First-principles data

Task: estimate the PBEsol result for CuAlTi<sub>2</sub>O<sub>6</sub> in R3, No. 146 (remark: doubtful).
Answer: conduction-band effective mass 2.96 m₀

Task: estimate the SevenNet-0 (machine-learned potential) result for Pd2Ni2SiGe3 in Pm (-2% biaxial strain in the (001) plane).
Answer: ΔE vs. the undeformed cell 4.328 meV/atom and mean in-plane normal stress in the tension-positive convention -2.340 GPa

Task: estimate the PBE+D3(BJ) result for TiSnS4 in P3m1 (-2.25% uniaxial strain along [11-20], other dimensions held) (remark: doubtful: the gap is so narrow that the bands may be inverted).
Answer: orientationally averaged effective hole mass (harmonic average) 0.209 m₀

Q: What does LDA give for BiIn<sub>2</sub>GaO<sub>6</sub> in R3, No. 146?
A: The mean atomic volume is 12.2 Å3/atom.

Task: estimate the PET-OMat-S (machine-learned potential) result for Mg<sub>3</sub>Se<sub>2</sub>S in Cmc2<sub>1</sub>, No. 36.
Answer: mean atomic volume 25.6 Å3/atom

Q: What does PBEsol give for Mn<sub>5</sub>Fe<sub>5</sub>B<sub>4</sub>Si<sub>2</sub> in Cm, No. 8 (-1% biaxial strain in the (001) plane)?
A: The distance from iron to the furthest atom in its first coordination sphere is 2.499 Å and the lattice strain perpendicular to the (001) planes is 0.632 %.

Q: What does PBEsol give for ZrRuSi in P-62m, No. 189 (at 3 GPa)?
A: The lattice parameter a is 6.614 Å, the lattice parameter c is 3.645 Å, the crystallographic density D<sub>x</sub> is 7.948 g cm⁻³, the mean nearest-neighbour (NN) spacing is 2.549 Å, the distance from zirconium to the closest atom in its first coordination shell is 2.699 Å and the distance from zirconium to the furthest atom in its first coordination sphere is 3.004 Å.
In experiments on ZrRuSi (P-62m) at ambient pressure, a = 6.684, c = 3.672 Å (diffraction).

Q: What does vdW-DF-C09 give for Ge<sub>3</sub>Pb<sub>5</sub>O<sub>8</sub> in Imm2, No. 44?
A: The mean atomic volume is 17.8 Å3/atom.

Task: estimate the PBE result for ScInGa<sub>2</sub>O<sub>6</sub> in R3, No. 146.
Answer: enthalpy of formation -2.15 eV per atom

Task: estimate the PW91 result for CuSe in P6<sub>3</sub>/mmc, No. 194 (started as NiAs type).
Answer: mean density of states in a window of roughly ±0.2 eV centred on E<sub>F</sub> 0.565 states/eV per atom and average band velocity magnitude at E<sub>F</sub> 6.237 10⁵ m/s

Q: What does r2SCAN give for a two-dimensional crystal of GeBiSbS<sub>4</sub> (+4% uniaxial strain in its plane, at right angles to a shortest lattice vector) (remark: doubtful)?
A: The conduction band minimum below the vacuum level is 6.33 eV.

Task: estimate the PET-OMat-S+D3(BJ) (machine-learned potential) result for Tl<sub>2</sub>Te<sub>5</sub> in I4/m, No. 87 (-1.6% biaxial strain in the (110) plane).
Answer: mean atomic volume 33.0 Å3/atom

Q: What does r2SCAN+D3(BJ) give for In4Se3S in P-6m2?
A: The mean atomic volume is 28.9 Å3/atom.

Task: estimate the AM05 result for 4H-SiC in P63mc (+4.5% biaxial strain in the (0001) plane).
Answer: ΔE vs. the undeformed cell 70.08 meV/atom and mean in-plane normal stress in the tension-positive convention 22.31 GPa

Task: estimate the r2SCAN+rVV10 result for Sn2SSe in Amm2 (remark: doubtful: it includes the strain energy of another functional's geometry).
Answer: enthalpy of formation -0.50 eV per atom

Task: estimate the PBEsol result for CuPt-ordered GaP<sub>0.5</sub>As<sub>0.5</sub>.
Answer: mean atomic volume 21.3 Å3/atom

Task: estimate the LDA result for Zn<sub>5</sub>S<sub>2</sub>SeTe<sub>2</sub> in I-4m2, No. 119.
Answer: enthalpy of formation -0.55 eV per atom

Task: estimate the PBE result for rutile FeF2 in P42/mnm (+2% uniaxial strain along [100]).
Answer: largest local magnetic moment (spin contribution) 3.604 Bohr magnetons, ΔE vs. the undeformed cell 0.608 meV/atom and tension-positive uniaxial stress 0.917 GPa
In the lab, unstrained FeF2 (rutile, P42/mnm) shows an ordered moment of 4.05 μB (powder, for Fe, neutron diffraction).

Q: What does WC give for SnS<sub>2</sub> in Fd-3m, No. 227?
A: The calculated direct gap E<sub>g</sub>,dir is 1.255 eV.
When SnS2 (P-3m1) is measured, the smallest direct gap is 2.88 eV (optical measurement).

Q: What does PET-OMat-S (machine-learned potential) give for Sc<sub>2</sub>ZrAs<sub>2</sub>Se<sub>2</sub> in Pmmm, No. 47 (+4.5% biaxial strain in the (010) plane)?
A: The ΔE vs. the undeformed cell is 51.95 meV/atom and the mean in-plane normal stress in the tension-positive convention is 7.225 GPa.

Q: What does PBEsol give for wurtzite SiGe in P63mc?
A: The conduction-band effective mass is 0.13 m₀.

Task: estimate the PBEsol result for MgO (+3% uniaxial strain along [111]).
Answer: mean atomic volume 9.5 Å3/atom
Experiment gives unstrained MgO (Fm-3m) a volume of 9.34 Å³/atom (diffraction).

Q: What does PBE+D3(BJ) give for Ga4TeSe3 in P3m1 (+1.5% uniaxial strain along [1-100], other dimensions held)?
A: The orientationally averaged effective hole mass (harmonic average) is 0.128 m₀, the ΔE vs. the undeformed cell is 1.360 meV/atom and the tension-positive uniaxial stress is 1.252 GPa.

Q: What does PBE+D3(BJ) give for WSeS in P-6m2, No. 187?
A: The enthalpy of formation is -0.75 eV per atom.